DFT results

LaMnIn5 [P4/mmm], +1% biaxial strain in the (100) plane, other dimensions held by rMS-RPBEl -> density of states within about 0.2 eV of the Fermi energy 0.546 states/eV per atom, spin polarization near the Fermi level -16.29 %, largest local magnetic moment (spin contribution) 3.431 μ_B
Fe2Al3 [I4/mmm] by DFT (PBEsol) (remark: doubtful) -> density of states within about 0.2 eV of the Fermi energy 0.907 states/eV per atom
NbMo8 [I4/mmm], +0.5% biaxial strain in the (001) plane by r2SCAN meta-GGA -> density of states within about 0.2 eV of the Fermi energy 0.529 states/eV per atom, strain energy 1.325 meV/atom, average in-plane stress (σ_xx + σ_yy)/2 (tensile > 0) 2.577 GPa
BaCa2Sn [Cmcm] by SCAN -> density of states within about 0.2 eV of the Fermi energy 0.374 states/eV per atom
SnHfMoS6 [P3m1] by r2SCAN+rVV10 -> density of states within about 0.2 eV of the Fermi energy 0.188 states/eV per atom
Y3Sc3RhPbSi [P-6], -1.2% biaxial strain in the (0001) plane by DFT (PBEsol) (remark: doubtful: the average over energy may be far from the value at the Fermi level itself, and can even change the other way) -> density of states within about 0.2 eV of the Fermi energy 1.024 states/eV per atom
SrAuAs [P-6m2], +0.8% biaxial strain in the (0001) plane by HSE06 hybrid DFT -> density of states within about 0.2 eV of the Fermi energy 0.025 states/eV per atom
americium dioxide [I4_1/amd] by PBEsol+SOC (remark: doubtful) -> density of states within about 0.2 eV of the Fermi energy 0.657 states/eV per atom
NpOs2 [Fd-3m] by DFT (PBEsol) -> density of states within about 0.2 eV of the Fermi energy 1.500 states/eV per atom, G_H 47.39 GPa, polycrystalline Young's modulus (Hill) 133.7 GPa, largest local magnetic moment (spin contribution) 2.913 μ_B, ν_VRH 0.411, longitudinal acoustic velocity (polycrystalline average) 3.968 km s⁻¹ [experimental value: ordered moment 0.4 μB (polycrystal, for Np, Mössbauer hyperfine field)]
Ni3Cd [Pmm2] by r2SCAN meta-GGA -> density of states within about 0.2 eV of the Fermi energy 1.040 states/eV per atom, Fermi-surface average of v_F 2.607 10⁵ m/s, spin polarization near the Fermi level -63.27 %, largest local magnetic moment (spin contribution) 0.708 μ_B
W2ReS3Se3 [Cm] by SOGGA -> density of states within about 0.2 eV of the Fermi energy 0.500 states/eV per atom
V2ReS6 [Cm], +1.5% uniaxial strain along [010] by HSE06+D3(BJ) -> density of states within about 0.2 eV of the Fermi energy 0.320 states/eV per atom